DFT results

With HSE06, we obtain for In4B2N4AsP in Cm a theoretical band gap of 0.4 eV. Calculations on bismuth gallium oxide (BiGaO3) in #8 (+2% equibiaxial strain in (001), other strain components zero) with MGGAC yield a theoretical band gap of 3.0 eV. With PBEsol, we obtain for CaCu2In in Fm-3m a theoretical band gap of 0.0 eV. With HSE06, we obtain for intermetallic PdCu in #187 a theoretical band gap of 0.0 eV. Experiment gives PdCu (Pm-3m) a band gap of 0 eV (metallic, no gap). With r2SCAN, we obtain for LaCoAl5 in P4/mmm a theoretical band gap of 0.0 eV. Calculations on BeZnSeTe in R3m (+4.5% uniaxial strain along [1-100]) with DSH yield a theoretical band gap of 2.5 eV. With r2SCANh, we obtain for InB4NP4 in R3m a theoretical band gap of 1.2 eV. With SG4, we obtain for TiRu2 in Cmmm a theoretical band gap of 0.0 eV.